DFT results

When Cd<sub>3</sub>Pb<sub>3</sub>S<sub>5</sub>Se (space group P3m1, No. 156) is calculated with PBE, the calculated band gap is 0.6 eV.

When the sodium cadmium antimonide NaCdSb (space group Pnma, No. 62) is calculated with PBEsol, the mean atomic volume is 26 Å^3/atom.

We ran PBE+rVV10L on the hafnium zirconium oxide Hf<sub>2</sub>ZrO<sub>6</sub> (space group P-3m1, No. 164) (P = 2.5 GPa) and found that its calculated band gap is 3.6 eV.

When BeY2As2Te (space group P-6m2) (on the lattice of BeLa2As2Te) is calculated with PBEsol, the calculated band gap is 1.1 eV.

We ran CHGNet 0.3.0 (machine-learned potential) on the indium gallium antimonide InGaSb<sub>2</sub> (space group P3m1, No. 156) (+2% isotropic strain within the (0001) plane) and found that its E(ε) − E(0) is 2.632 meV per atom and its average in-plane stress (σ<sub>xx</sub> + σ<sub>yy</sub>)/2 (tensile > 0) is 0.622 GPa.

When AuCu3-type Sn<sub>3</sub>Th (space group Pm-3m, No. 221) (-3% isotropic strain within the (001) plane) is calculated with optB86b-vdW (remark: doubtful), the near-Fermi-level density of states (DOS, window half-width ≈ 0.2 eV) is 0.690 states/eV per atom, the ⟨v<sub>F</sub>⟩ is 5.884 10⁵ m/s and the E(ε) − E(0) is 9.239 meV per atom.

When Zr4C3N (space group Pm-3m) is calculated with r2SCAN, the near-Fermi-level density of states (DOS, window half-width ≈ 0.2 eV) is 0.178 states/eV per atom.

Measurements on unstrained BaO3Ti (R3m) find a highest zone-centre phonon of 522 cm⁻¹ (single crystal, Raman scattering). When rhombohedral BaO<sub>3</sub>Ti (uniaxial strain ∥ [0001]: -2%) is calculated with PBE (remark: without LO-TO splitting), the highest-frequency Γ mode without LO–TO splitting is 517 cm-1.

We ran HSE06 on the indium scandium aluminum oxide InScAl<sub>2</sub>O<sub>6</sub> (space group P2<sub>1</sub>/c, No. 14) (under biaxial strain of +1% in the (001) plane, other dimensions fixed) and found that its calculated direct gap E<sub>g</sub>,dir is 3.295 eV.

When In<sub>4</sub>P<sub>3</sub>Sb (space group P3m1, No. 156) is calculated with PET-OMat-S (machine-learned potential) (remark: without LO-TO splitting), the highest-frequency Γ mode without LO–TO splitting is 301 cm-1.

When GeMg<sub>2</sub>N<sub>4</sub>Si (space group Pc, No. 7) is calculated with PET-OMat-S (machine-learned potential), the enthalpy of formation is -0.9 eV atom⁻¹.

We ran PBEsol on Pb4GeSeTe4 (space group R3m) (-0.8% biaxial strain in the (0001) plane) and found that its electron band mass is 0.12 m₀.

When Ge (space group P43212) is calculated with revPBE, the calculated band gap is 0.3 eV.

When GeSe<sub>2</sub> (space group I-42d, No. 122) is calculated with PET-OMat-S (machine-learned potential), the second-order elastic constant C<sub>44</sub> is 14.09 GPa, the Poisson's ratio from the Hill-averaged bulk and shear moduli is 0.206, the v<sub>L</sub> (polycrystal) is 2.544 km/s, the polycrystalline shear wave velocity is 1.547 km/s and the Θ<sub>D</sub> (elastic) is 163.9 K.

We ran GFN1-xTB (tight binding) on Ge5Sn7 (space group P3m1) and found that its B<sub>0</sub> is 57 GPa.

We ran MACE-MPA-0 (machine-learned potential) on CHf<sub>4</sub>N<sub>3</sub> (space group Pm-3m, No. 221) and found that its mean atomic volume is 12 Å^3/atom.

When W0.50Ta0.50Se2 (alloy, CdCl2 type, R-3m) is measured, the density is 8.999 g/cm³ (powder, X-ray density). When the tantalum tungsten selenide TaWSe<sub>4</sub> (space group C2/m, No. 12) is calculated with PBE+D3(BJ), the cell parameter a is 25.91 Å, the lattice parameter b is 3.352 Å, the unit-cell edge length c is 5.810 Å, the mass density is 9.194 g/cc, the average nearest-neighbor distance ⟨d<sub>NN</sub>⟩ is 2.550 Å and the conventional-cell β is 102.9 °.

We ran PBEsol on the tin silicide SnSi<sub>3</sub> (space group R3m, No. 160) (remark: without LO-TO splitting) and found that its highest-frequency Γ mode without LO–TO splitting is 464 cm-1.

When the magnesium ruthenium oxide MgRuO<sub>3</sub> (space group R-3, No. 148) is calculated with PBE, the mean atomic volume is 11 Å^3/atom.

We ran PET-OMat-S (machine-learned potential) on the barium manganese molybdenum selenide Ba<sub>2</sub>MnMoSe<sub>6</sub> (space group I4/m, No. 87) (remark: not the ground state) and found that its second-order elastic constant C<sub>44</sub> is 7.53 GPa, its Poisson's ratio from the Hill-averaged bulk and shear moduli is 0.332, its v<sub>L</sub> (polycrystal) is 3.425 km/s, its polycrystalline shear wave velocity is 1.717 km/s and its Θ<sub>D</sub> (elastic) is 192.5 K.

We ran LDA on TiCoGe (space group P-62m) and found that its net magnetic moment μ is 0.0 μ_B/atom.

When the copper tin sulfide Cu<sub>2</sub>SnS<sub>3</sub> (space group Cc, No. 9) (-2% isotropic strain within the (001) plane) is calculated with PET-OMat-S (machine-learned potential), the E(ε) − E(0) is 6.349 meV per atom and the average in-plane stress (σ<sub>xx</sub> + σ<sub>yy</sub>)/2 (tensile > 0) is -2.525 GPa.

We ran r2SCAN on the tin iron germanide SnFeGe (space group Ima2, No. 46) (in the ferromagnetic phase) and found that its near-Fermi-level density of states (DOS, window half-width ≈ 0.4 eV) is 0.432 states/eV per atom, its spin polarisation near the Fermi level is -13.67 % and its maximum atom-resolved spin moment is 2.032 μB.

When ferroelectric LiTaO3 (space group R3c) (-4.5% biaxial strain in the (0001) plane, other dimensions held) is calculated with PET-OMat-S (machine-learned potential), the E(ε) − E(0) is 42.22 meV per atom and the average in-plane stress (σ<sub>xx</sub> + σ<sub>yy</sub>)/2 (tensile > 0) is -15.46 GPa.